orthorhombic I2LiRb (Cmcm, orthorhombic); PET-MAD-S 1.6 (machine-learned potential); formation energy -1.68 eV atom⁻¹
monoclinic Br3Cu2IK6 (C2, monoclinic); PBEsol; formation energy -0.94 eV atom⁻¹
monoclinic I4ORbTa (C2, monoclinic); SevenNet-l3i5+D3(BJ) (machine-learned potential); formation energy -1.46 eV atom⁻¹
monoclinic AcAs4CsKLaLi4 (Cm, monoclinic); LDA (remark: doubtful: it includes the strain energy of another functional's geometry); formation energy -0.92 eV atom⁻¹
Sr2ZnO2Br2 (C2/m); optB86b-vdW (remark: doubtful: it includes the strain energy of another functional's geometry); formation energy -2.41 eV atom⁻¹
hexagonal MoN6Ta5 (P-6, hexagonal); LDA (remark: doubtful: it includes the strain energy of another functional's geometry); formation energy -1.42 eV atom⁻¹
monoclinic Au8CuMn3 (C2/m, monoclinic); SevenNet-0 (machine-learned potential); formation energy -0.09 eV atom⁻¹
orthorhombic Na2PtS2 (Cmc2_1, orthorhombic); LDA; formation energy -0.96 eV atom⁻¹
monoclinic Pb2S4SnZn (Pm, monoclinic); MS2; formation energy -0.45 eV atom⁻¹
orthorhombic CsKPt3Se4 (Fmm2, orthorhombic); SevenNet-l3i5 (machine-learned potential); formation energy -0.70 eV atom⁻¹
monoclinic S4SnZr (P2/m, monoclinic); r2SCAN+D3(BJ); formation energy -1.17 eV atom⁻¹
orthorhombic SSeSr4Te2 (Cmmm, orthorhombic); HSE06; formation energy -2.06 eV atom⁻¹
monoclinic AlNbO4 (C2/m); SevenNet-l3i5 (machine-learned potential); formation energy -2.76 eV atom⁻¹
PbCdSnS3 (P3m1); SevenNet-0 (machine-learned potential); formation energy -0.48 eV atom⁻¹
monoclinic Se3Sn2Te5W2 (Pm, monoclinic); BEEF-vdW (remark: doubtful: it includes the strain energy of another functional's geometry); formation energy -0.05 eV atom⁻¹
Sr2IrAgC (P4/mmm); r2SCAN+SOC; formation energy -0.30 eV atom⁻¹
Sn3PO4F3 (R3); LDA (remark: doubtful: it includes the strain energy of another functional's geometry); formation energy -2.23 eV atom⁻¹
hexagonal Cu6MoTi2 (P6/mmm, hexagonal); MS2; formation energy -0.03 eV atom⁻¹
SrAuZnGa2 (I-4m2); HSE06; formation energy -0.47 eV atom⁻¹
monoclinic BiGaK2O4 (P2/m, monoclinic); HSE06; formation energy -1.35 eV atom⁻¹
Ta2Zr2GeSi (P4mm); PET-MAD-S 1.6 (machine-learned potential); formation energy -0.32 eV atom⁻¹
orthorhombic As2Ga3In3Sb4 (Pmm2, orthorhombic); PET-OMAD-S (machine-learned potential); formation energy -0.12 eV atom⁻¹
hexagonal BaPPd (P-6m2, hexagonal); HSE06; formation energy -1.09 eV atom⁻¹
monoclinic HfMo2PtS8 (C2/m, monoclinic); SevenNet-0 (machine-learned potential); formation energy -0.74 eV atom⁻¹
tetragonal P2Ru2Y (I4/mmm, tetragonal); r²SCAN; formation energy -1.14 eV atom⁻¹
trigonal LaS3Sc2 (P-3m1, trigonal); r²SCAN; formation energy -2.22 eV atom⁻¹
monoclinic AsP3Si2Sr2 (C2, monoclinic); HSE06; formation energy -0.75 eV atom⁻¹
W6IrAl (Pm-3); AM05; formation energy -0.07 eV atom⁻¹
tetragonal GaTi2 (I4/mmm, tetragonal); HSE06 (remark: doubtful: it includes the strain energy of another functional's geometry); formation energy -0.39 eV atom⁻¹; vs expt.: GaTi2 (P63/mmc): formation enthalpy = -117 kJ/mol (give or take 0.015, by high-temperature direct synthesis calorimetry)
trigonal Al3As6Ga2Tl (P3m1, trigonal); PBEsol+SOC; formation energy -0.27 eV atom⁻¹
V5Ge (Cmmm); HSE06 (remark: doubtful: it includes the strain energy of another functional's geometry); formation energy -0.29 eV atom⁻¹
monoclinic Cs2F4OSTe (Cm, monoclinic); PBEsol; formation energy -1.88 eV atom⁻¹